When Zn2Mo3O8 [P63mc] is calculated with hybrid DFT (HSE06), the calculated band gap E_g is 3.00 eV. When it is measured, the band gap is 1.55 eV (single crystal, photoelectrochemical photocurrent spectrum).
We ran hybrid DFT (HSE06) on chalcopyrite zinc tin phosphide [I-42d, tetragonal] and found that its calculated band gap E_g is 1.73 eV. In experiments on it, the band gap is 1.45 eV (chalcopyrite).
We ran DD-r2SCANH with spin-orbit coupling on ZnBeGe2N4 [I-4, tetragonal] and found that its calculated band gap E_g is 4.36 eV.
We ran hybrid DFT (HSE06) on BaY2ZnO5 [Pnma, orthorhombic] and found that its calculated band gap E_g is 4.71 eV.
When alpha-strontium aluminate is calculated with DFT (r2SCAN), the calculated band gap E_g is 4.92 eV. As measured, SrAl2O4 (P21) has an optical gap of 6.5 eV (onset of fundamental absorption in VUV spectra).
When Cd2Si2As3P [C2, monoclinic] is calculated with hybrid DFT (HSE06), the calculated band gap E_g is 1.73 eV.
We ran r2SCAN+U+rVV10 on NaTiF4 [Pbcn, orthorhombic] and found that its calculated band gap E_g is 2.28 eV.
We ran DFT (r2SCAN) on CaRhH3 [Pm-3m, cubic] and found that its calculated band gap E_g is 0.00 eV.
When half-Heusler LiMgSb [F-43m] is calculated with hybrid DFT (HSE06), the calculated band gap E_g is 1.66 eV.
When ZnBeTe2 [P-4m2, tetragonal] is calculated with GW (G0W0 from HSE06), the calculated band gap E_g is 3.14 eV.
When CeRu4As12 [Im-3] is calculated with DFT (r2SCAN), the calculated band gap E_g is 0.00 eV. When CeRu4As12 (Im-3) is measured, the optical gap is 0.1 eV (filled skutterudite, optical).
When lanthanum zirconate [Fd-3m, cubic] is calculated with hybrid DFT (HSE06), the calculated band gap E_g is 5.60 eV.
When BaSF [C2/m, monoclinic] is calculated with DFT (r2SCAN), the calculated band gap E_g is 2.76 eV. In experiments on BaSF (C2/m), the band gap is 2.7 eV (optical reflectance).
We ran hybrid DFT (HSE06) on Al5O3N3 [Pmm2, orthorhombic] and found that its calculated band gap E_g is 5.04 eV.
We ran hybrid DFT (HSE06) on orthoferrite YFeO3 and found that its calculated band gap E_g is 3.63 eV. When it is measured, the band gap is 2.6 eV (n-type).
We ran hybrid DFT (HSE06) on perovskite cesium calcium hydride and found that its calculated band gap E_g is 4.30 eV.